Simulation summary

TiNb$_{3}$Al$_{2}$C$_{2}$ [P-3m1], +2% biaxial strain in the (0001) plane | DFT (PBE) | density of states within about 0.4 eV of the Fermi energy: 0.410 states/eV per atom | strain energy: 10.95 meV atom⁻¹ | average in-plane stress (tensile positive): 6.031 GPa
Pb$_{2}$SSe, 2D slab, on the lattice of Sn2SSe | DFT (PBEsol) (remark: doubtful: the k-points may have missed a band edge, or a crossing of bands) | electron affinity (EA): 3.77 eV
cubic magnesium stannide | DFT (PBE) | density of states within about 0.2 eV of the Fermi energy: 0.080 states/eV per atom
cubic barium fluoride [Fm-3m] | DFT (PBE) (remark: doubtful) | V/N: 20.2 Å3/atom [experimental value: volume 19.86 Å³/atom (diffraction)]
Pd$_{3}$Ta [I4/mmm], on the lattice of Pd3Cu | r2SCAN meta-GGA | density of states within about 0.2 eV of the Fermi energy: 0.315 states/eV per atom | mean magnitude of the group velocity on the Fermi surface: 5.922 10⁵ m/s
Ni$_{6}$GeSi [P4/mmm], +2% biaxial strain in the (001) plane | PET-OMAD-S (machine-learned potential) | V/N: 10.8 Å3/atom
Sc$_{2}$GaAl$_{2}$N$_{5}$ [C2/m] | PET-MAD-S 1.6+D3(BJ) (machine-learned potential) | bulk modulus B: 229 GPa
CdBi$_{4}$Te$_{7}$ [P-3m1], at 4 GPa | rev-vdW-DF2 | V/N: 30.8 Å3/atom
FePtNi$_{2}$ [Fm-3m] | DFT-LDA (remark: doubtful: a missing or small moment may come from starting with too little spin, or none) | V/N: 11.3 Å3/atom
gallium arsenide [P6$_{3}$/mmc] | GFN1-xTB (tight binding) | Debye temperature derived from elastic moduli: 204.4 K [experimental value: GaAs (zincblende, F-43m): Debye temperature 346 K (from elastic constants)]
alpha-tin | GFN1-xTB (tight binding) | bulk modulus B: 59 GPa [experimental value: bulk modulus 43 GPa (diamond cubic (alpha))]
RhPtO$_{4}$ [Pmmm], -2.4% biaxial strain in the (001) plane | DFT (PBEsol) | density of states within about 0.4 eV of the Fermi energy: 0.527 states/eV per atom